{"formula": "MnFe3In4O12", "sg": "C2/c, No. 15", "xc": "r²SCAN+U+rVV10", "average volume per atom [Å³ per atom]": 12}
{"formula": "Sr2LaCoO5", "sg": "P4/nmm, No. 129", "xc": "r²SCAN+U", "average volume per atom [Å³ per atom]": 14}
{"formula": "C15 CeOs2", "xc": "DFT (r2SCAN)", "average volume per atom [Å³ per atom]": 18}
{"formula": "Ti2Ge3SiF18", "sg": "P-1, No. 2", "xc": "DFT (r2SCAN)", "average volume per atom [Å³ per atom]": 17}
{"formula": "Al2RhO5", "sg": "C2/c", "xc": "DFT (r2SCAN)", "average volume per atom [Å³ per atom]": 9}
{"formula": "GeS2", "sg": "I-42d", "xc": "r²SCAN+rVV10", "average volume per atom [Å³ per atom]": 24, "measured": "GeS2 (P21/c): volume 25.78 Å³/atom (diffraction)"}
{"formula": "magnesium telluride (MgTe)", "sg": "R-3m, No. 166", "xc": "r²SCAN+rVV10", "average volume per atom [Å³ per atom]": 40, "measured": "MgTe (P63mc): volume 32.42 Å³/atom (diffraction)"}
{"formula": "BaBiCuF7", "sg": "Pna21, No. 33", "xc": "DFT (r2SCAN)", "average volume per atom [Å³ per atom]": 14}
{"formula": "ZrNiSi", "sg": "F-43m", "xc": "r²SCANh", "average volume per atom [Å³ per atom]": 16}
{"formula": "VTlH", "sg": "P-1, No. 2", "xc": "DFT (r2SCAN)", "average volume per atom [Å³ per atom]": 16}
{"formula": "Pr2CoO4", "sg": "Cmce, No. 64", "xc": "r²SCAN+U", "average volume per atom [Å³ per atom]": 14}
{"formula": "Ti15MnC8", "sg": "R3m, No. 160", "xc": "DFT (r2SCAN)", "average volume per atom [Å³ per atom]": 13}
{"formula": "TbMnAsTe", "sg": "Pmmn, No. 59", "xc": "r²SCAN+rVV10", "average volume per atom [Å³ per atom]": 25}
{"formula": "Fe10V9O30", "sg": "P1", "xc": "r²SCAN+U", "average volume per atom [Å³ per atom]": 10}
{"formula": "CaAl2TaS6", "sg": "P-1, No. 2", "xc": "DFT (r2SCAN)", "average volume per atom [Å³ per atom]": 21}
{"formula": "Cs2LiMgInSn3", "sg": "C2/m", "xc": "DFT (r2SCAN)", "average volume per atom [Å³ per atom]": 39}
{"formula": "MgAl2SnO6", "sg": "Pna21, No. 33", "xc": "DFT (r2SCAN)", "average volume per atom [Å³ per atom]": 10}
{"formula": "ZrZnBi2", "sg": "C2/m, No. 12", "xc": "r²SCAN+rVV10", "average volume per atom [Å³ per atom]": 24}
{"formula": "MgAl3SbO8", "sg": "R-3m", "xc": "DFT (r2SCAN)", "average volume per atom [Å³ per atom]": 10}
{"formula": "LaNdAcMnPO3Te", "sg": "P4/nmm, No. 129", "xc": "hybrid DFT (HSE06)", "average volume per atom [Å³ per atom]": 21}
{"formula": "Li2AgSnGe", "sg": "Imma, No. 74", "case": "ISPIN = 1", "xc": "DFT (r2SCAN)", "average volume per atom [Å³ per atom]": 19}
{"formula": "dicalcium silicide (Ca2Si)", "sg": "P-62m, No. 189", "xc": "DFT (r2SCAN)", "average volume per atom [Å³ per atom]": 28}
{"formula": "BaCuFeF6", "sg": "P21/c, No. 14", "xc": "r²SCAN+U", "average volume per atom [Å³ per atom]": 14}
{"formula": "Mg2HfV", "sg": "P4/nmm, No. 129", "xc": "DFT (r2SCAN)", "average volume per atom [Å³ per atom]": 20}
{"formula": "KZn2Po2", "sg": "P-1", "xc": "DFT (r2SCAN)", "average volume per atom [Å³ per atom]": 33}
{"formula": "Zr3Ti2Mn3", "sg": "C2", "case": "no spin", "xc": "DFT (r2SCAN)", "average volume per atom [Å³ per atom]": 16}
{"formula": "BaRu2O5", "sg": "P-1, No. 2", "xc": "DFT (r2SCAN)", "average volume per atom [Å³ per atom]": 13}
{"formula": "Sr2MgIn2N4", "sg": "C2/m", "xc": "DFT (r2SCAN)", "average volume per atom [Å³ per atom]": 16}
{"formula": "Be2BCN", "sg": "Pmmn", "xc": "DFT (r2SCAN)", "average volume per atom [Å³ per atom]": 7}
{"formula": "Zn2ZrTiTe6", "sg": "Pm, No. 6", "case": "ISPIN = 1", "xc": "r²SCAN+rVV10", "average volume per atom [Å³ per atom]": 29}
{"formula": "AuAlWO6", "sg": "C2/m", "xc": "r²SCAN+rVV10", "average volume per atom [Å³ per atom]": 12}
{"formula": "SrCa2In2N4", "sg": "P21/m, No. 11", "xc": "DFT (r2SCAN)", "average volume per atom [Å³ per atom]": 17}